DFT results

According to r2SCAN meta-GGA, hexagonal TiOsP (P-62m, no. 189) (under biaxial strain of -2% in the (10-10) plane) has a volume of 14 Å³ per atom.

At the DFT (PBE) level, tetragonal Pb2ZrTiO6 (P4mm, no. 99) (under uniaxial strain of +1% in the [100] direction) (remark: doubtful) shows a hole mass (harmonic mean over directions) of 0.566 m_e.

According to DFT-LDA, AuAg2CuIn (R3m) (remark: doubtful) has a density of states within about 0.2 eV of the Fermi level of 0.266 states/eV per atom.

According to DFT (PBEsol), hexagonal La8Te (P-62m, no. 189) (applied [11-20]–[1-100] shear of +4.5%) has a mean distance to the nearest neighbour of 3.361 Å, a shortest distance from Te to its first shell of neighbours of 3.213 Å and a longest distance from Te to its first shell of neighbours of 3.828 Å.

At the DFT (PBE) level, orthorhombic K9Fe2Sn2 (Cmcm, no. 63) shows a volume of 44 Å³ per atom.

According to DFT (PBEsol), tetragonal KBiZr2O6 (P4/mmm, no. 123) has a volume of 14 Å³ per atom.

According to r2SCAN meta-GGA, hexagonal TaHf5 (P-62m, no. 189) (lattice fixed to that of ScHf5) has a computed band gap of 0.0 eV.

At the SevenNet-l3i5 (machine-learned potential) level, GaAl5PAs5 (P3m1) shows an elastic constant C44 of 21.97 GPa.

At the DFT (PBEsol) level, TaNbBi2 (Cm) shows a computed band gap of 0.0 eV.

At the optB88-vdW level, ZnLa2P2Te (P-6m2) shows a mean electron mass of 0.58 electron masses.

According to r2SCAN meta-GGA, ScV2SbO6 (R3) has a largest spin moment on one atom of 2.510 μB.

According to PET-OMat-S (machine-learned potential), NiAgSe2S2 (P2/m) has a lowest optical phonon at the zone centre (negative if imaginary) of 42.36 cm⁻¹.

At the DFT (PBE) level, rhombohedral Ga6BSb7 (R3m, no. 160) shows a density of states within about 0.4 eV of the Fermi level of 0.062 states/eV per atom.

At the PW91 level, ZnSnO3 (R3c) (-1.2% biaxial strain in the (0001) plane) shows a hole mass (harmonic mean over directions) of 2.025 m_e.

According to r²SCAN+SOC, hexagonal GaP (P6_3mc, no. 186) (lattice fixed to that of GaAs) has a computed band gap of 1.0 eV. Measurements on GaP (P63mc) find a band gap of 2.19 eV (nanostructure, film, 10 K, photoluminescence excitation).

At the DFT (PBEsol) level, tetragonal MoPtSi (I4mm, no. 107) shows a volume of 14 Å³ per atom.